First-principles data

hafnium oxide in No. 61
functional: HSE06@PBE
computed E_gap: 5.79 eV
measured: HfO2 (phase not stated): band gap 5.6 eV (approximate, gate dielectric)

MgZnO2 in C2/m, (010) surface, 6.0 Å film
functional: HSEsol
computed E_gap: 2.56 eV
measured: MgZnO2 (alloy, P63mc): band gap 4.5 eV (film)

ordered Sn₀.₂Ge₀.₈C in No. 22
functional: HSE06 hybrid DFT
computed E_gap: 2.19 eV

zinc telluride, thin (10-10)-oriented layer, ~11 Å thick, outermost Te replaced by S
functional: PBE+D3
computed E_gap: 1.63 eV

zinc-blende gallium phosphide in No. 216, (110) face, 5.8-Å-thick slab
functional: GGA-PBE
computed E_gap: 0.37 eV
measured: GaP (F-43m): band gap 2.25 eV (p-type)

Lu2O3, (0001) film, about 12 Å thick, with Se for the outermost O
functional: GGA-PBE
computed E_gap: 1.04 eV

Ca2CuO2Cl2 in I4/mmm, (100) surface, 3.8 Å film
functional: r2SCAN meta-GGA
computed E_gap: 0.00 eV
measured: bulk Ca2CuO2Cl2 (I4/mmm): optical gap 2.04 eV (charge-transfer peak in steady-state reflectivity at room temperature)

zinc-blende indium antimonide, (110) face, 13.9-Å-thick slab
functional: GGA-PBEsol
computed E_gap: 0.53 eV
measured: bulk InSb (zincblende, F-43m): band gap 0.18 eV (298 K)

HfTi5N6 in C2/m
functional: optB88-vdW
computed E_gap: 0.00 eV

aluminum tantalate in No. 12
functional: DFT-LDA
computed E_gap: 3.88 eV

WS3 in P4/ncc, sheet, 1 layer
functional: HSE06@PBE
computed E_gap: 1.63 eV

GaAlInScO₆ in No. 146
functional: GGA-PBEsol
computed E_gap: 3.13 eV

ScGe₂SbSe₅ in No. 156, 2D slab, 1-layer-thick film
functional: r2SCAN meta-GGA
computed E_gap: 0.89 eV

manganese selenide in No. 225, (001) face, 7.7-Å-thick slab
functional: DFT-LDA
computed E_gap: 0.00 eV
measured: bulk MnSe (NaCl type, Fm-3m): band gap 2.5 eV

FeCoP2S6 in C2
functional: rev-vdW-DF2
computed E_gap: 0.00 eV

NbTa3Se8 in C2/m
functional: HSE06 hybrid DFT
computed E_gap: 0.00 eV